Simulation summary

Within HSE06, NbPtAl2 in No. 123 (-1.5% uniaxial strain along [001]) (remark: without LO-TO splitting) is found to have a highest Γ-point phonon frequency of 346 1/cm.
Within r2SCAN, TaW in No. 129 is found to have a density of electronic states g(E) within roughly 0.2 eV on either side of the Fermi level of 0.623 states/eV per atom, an average Fermi velocity of 6.917 10⁵ m/s, a Hill-averaged shear modulus GH of 98.88 GPa, a Young's modulus (Voigt–Reuss–Hill average) of 262.6 GPa, an elastic constant C11 of 410.2 GPa and an elastic constant C12 of 186.1 GPa.
Within HSE06, CaIr2B2 in No. 70 (on the lattice of SrIr2B2) is found to have a calculated Eg of 0.00 eV.
NaAlO2 in No. 122 was studied in vdW-DF, where its softest optical mode frequency at q = 0 (negative if unstable) equals 145.2 1/cm.
Within PBEsol, InGaSe2 in R3m is found to have an elastic constant C13 of 37.93 GPa, an elastic constant C33 of 77.67 GPa, an elastic constant C44 of 25.53 GPa, a Poisson's ratio (Voigt–Reuss–Hill average) of 0.307, a polycrystalline longitudinal elastic wave velocity vl of 3.650 km/s and a speed of sound (shear waves, polycrystal) of 1.928 km/s.
Within r2SCAN, pyrite-type SnO2 in No. 205 is found to have a softest optical mode frequency at q = 0 (negative if unstable) of 110.0 1/cm.
ScBiO2I2 in P4mm was studied in TASK (remark: doubtful), where its harmonic mean of the directional hole effective masses equals 0.629 m_0.
GaAl2N3 in No. 186 (at 4 GPa) was studied in PET-OMat-S (machine-learned potential), where its average volume per atom equals 10.8 Å³/atom.
Within r2SCAN+D3(BJ)-ATM, ordered Zn0.5Cd0.5P2 in No. 7 is found to have a CBM effective mass of 0.54 m_0.
Within r2SCAN, K2HgSnSSe3 in No. 8 is found to have a CBM effective mass of 0.22 m_0.
Within HSE06, WIr2Cu in No. 139 is found to have a density of electronic states g(E) within roughly 0.2 eV on either side of the Fermi level of 0.322 states/eV per atom and an average Fermi velocity of 7.626 10⁵ m/s.
ordered PbS0.75Se0.25 in No. 12 was studied in AM05 (remark: doubtful: the gap is so narrow that the bands may be inverted), where its harmonic mean of the directional hole effective masses equals 0.110 m_0.
ordered Sc0.5Ga0.5YN2 in No. 65 was studied in r2SCAN, where its ΔHf equals -1.40 eV per atom.
Within HSE06, MgZn2O3 in No. 156 (at 10 GPa) is found to have a calculated lowest direct band-gap energy E_dir of 3.143 eV. In the lab, MgZn2O3 (alloy, P63mc) shows a band gap of 3.99 eV (film, optical transmission).
Sc2HfZnN in P4/mmm was studied in PBEsol, where its softest optical mode frequency at q = 0 (negative if unstable) equals 118.1 1/cm, its phonon-limited basal-plane resistivity at room temperature equals 27.75 micro-ohm cm, its ρph(300 K) along c equals 19.21 micro-ohm cm, its electron-phonon coupling constant λ equals 0.210 and its mean free path of electrons at room temperature equals 8.844 nm.
Within mBJ, YScAlN3 in No. 156 (-0.8% uniaxial strain along [1-100]) is found to have a calculated lowest direct band-gap energy E_dir of 2.358 eV.
Within r2SCAN, YCuOS in R-3m is found to have a softest optical mode frequency at q = 0 (negative if unstable) of 81.70 1/cm.
Hf2SSe2Te in P3m1 (+0.75% uniaxial strain along [11-20]) was studied in r2SCAN+D3(BJ) (remark: without LO-TO splitting), where its highest Γ-point phonon frequency equals 294 1/cm.
In2AlGaN3Sb in No. 6 was studied in LDA, where its density of electronic states g(E) within roughly 0.4 eV on either side of the Fermi level equals 0.141 states/eV per atom.
Within PBEsol, MgZn2S3 in No. 119 (at 2 GPa) is found to have a softest optical mode frequency at q = 0 (negative if unstable) of 81.88 1/cm, a κl,avg (300 K) of 15.79 W/(m·K), a lattice thermal conductivity perpendicular to the c axis at room temperature of 17.74 W/(m·K) and an isotopically pure lattice thermal conductivity κ_pure at room temperature, averaged over x, y and z of 16.43 W/(m·K).
Within SOGGA, ordered In0.5Ga0.5As0.25Sb0.5P0.25 in No. 6 is found to have a calculated Eg of 0.00 eV.
Within PBEsol, SrAg2Zn2 in I4/mmm is found to have an average volume per atom of 20.9 Å³/atom.
Cu2CdGeSeS3 in No. 1 was studied in PBEsol, where its speed of sound (shear waves, polycrystal) equals 2.361 km/s and its Debye temperature from elastic constants equals 289.7 K.
Within LAK, BSi2P in I-42d is found to have a calculated Eg of 0.94 eV.
Within rMS-RPBEl, TiAgAl6 in No. 123 is found to have an average volume per atom of 16.3 Å³/atom.
ScAl2CNO in R-3m (+1.5% uniaxial strain along [11-20]) was studied in HSE06, where its average volume per atom equals 11.2 Å³/atom.
Within r2SCAN, delafossite CuInO2 (+0.5% uniaxial strain along [0001]) is found to have a strain energy per atom of 0.261 meV per atom and a uniaxial tensile stress (negative in compression) of 1.231 GPa.
Al6PAs2Sb3 in No. 156 (-1.5% biaxial strain in the (0001) plane) was studied in r2SCAN, where its calculated Eg equals 0.76 eV.
Within HSE06, ScNiAl2 in Cmcm is found to have a density of electronic states g(E) within roughly 0.2 eV on either side of the Fermi level of 0.303 states/eV per atom.
antiperovskite Ca3SnO in No. 221 (-1.5% uniaxial strain along [111]) was studied in r2SCAN0, where its calculated Eg equals 1.24 eV.
Ta3CuAl2 in No. 10 was studied in PET-OMat-S (machine-learned potential), where its Hill-averaged shear modulus GH equals 52.32 GPa, its Young's modulus (Voigt–Reuss–Hill average) equals 141.3 GPa, its Poisson's ratio (Voigt–Reuss–Hill average) equals 0.351, its polycrystalline longitudinal elastic wave velocity vl equals 4.497 km/s, its speed of sound (shear waves, polycrystal) equals 2.156 km/s and its Debye temperature from elastic constants equals 285.1 K.
NaZnCl3 in R-3 was studied in SCAN (remark: doubtful: it includes the strain energy of another functional's geometry), where its ΔHf equals -1.60 eV per atom.